Calculated properties

crystal; space group; functional; remark; E_form [eV atom⁻¹]; observed
V4C2AsSe; P-6m2; HSE06; doubtful: it includes the strain energy of another functional's geometry; -0.65; -
CaCdBi2S4Br2; C2/m; MS-B86bl; -; -0.84; -
Ti3TaGe2; P-3m1; WC; -; -0.55; -
Mg2Ni; I4/mcm; r2SCAN; -; -0.12; Mg2Ni (P6222): formation enthalpy = -39.57 kJ/mol (calorimetry)
InBPSb; Pmm2; LDA; -; 0.05; -
CaLa2AgAl3Ge2; Amm2; MS-PBEl; -; -0.59; -
ZnSnBi2; R3m; PBEsol; -; 0.11; -
MoCo2Al3; P4/mmm; MS-PBEl; -; -0.43; -
W2Ge3; I4/mmm; r2SCAN; -; 0.31; -
LuPtP; P-6m2; r²SCAN+SOC; -; -1.41; -
Pd7Ag; Fm-3m; HSE06; -; -0.02; -
HgSc2SeTe3; P1; PBEsol; -; -0.75; -